| compound | space group | system | theory | result | expt. |
|---|---|---|---|---|---|
| Gd(CN2)F | Pnma | - | r²SCAN | formation energy from the elements -1.76 eV per atom | - |
| LaIn2GaN4 | I-42m, No. 121 | - | HSE06 | computed Eg (direct) 1.81 eV; computed electronic band gap Eg with SOC included 1.54 eV | - |
| TlFe(CO3)(SeO3) | P1, No. 1 | - | r2SCAN+U+rVV10 | computed Eg (direct) 2.11 eV | - |
| LaCu2Al10 | Fmmm, No. 69 | - | r²SCAN | K0 89 GPa | - |
| Sc2NiAs (102) surface | Pmc2_1, No. 26 | - | the study of adsorption in HSE06+D4 (starting from r2SCAN's structures) | HSE06+D4 adsorption energy of oxygen -2.63 eV | - |
| HfCu4Ag | F-43m, No. 216 | - | r²SCAN | mass per unit volume 10.92 g/cc; E_hull (compound itself excluded from the hull) -21 meV atom⁻¹; cohesive energy of the solid 4.29 eV per atom; DOS at the Fermi level 0.58 per eV per atom | - |
| SrNiO2 | Pnma | - | r²SCAN | volume per atom 14.7 Å3/atom | SrNiO2 (Cmcm): volume 14.34 Å³/atom (diffraction) |
| orthorhombic Y2TiO5 | Pnma | - | r²SCAN | separation between the STH level and the top of the valence band 1.84 eV; self-trapping energy of the hole polaron 0.65 eV | - |
| Tb3Ni4P4 (114) surface | Immm, No. 71 | spin-unpolarized | r²SCAN | work function 3.66 eV | - |
| AgBiS2 (103) surface | P4/mmm, No. 123 | - | r2SCAN+rVV10 | surface energy σ 0.38 J/m2 | - |
| Cs3Ta2As4O12Cl | R-3, No. 148 | - | r²SCAN | mass per unit volume 4.85 g/cc; cohesive energy of the solid 5.00 eV per atom | - |
| La3YSe6 | R-3, No. 148 | - | HSE06 | computed Eg (direct) 3.24 eV; computed electronic band gap Eg with SOC included 3.11 eV | - |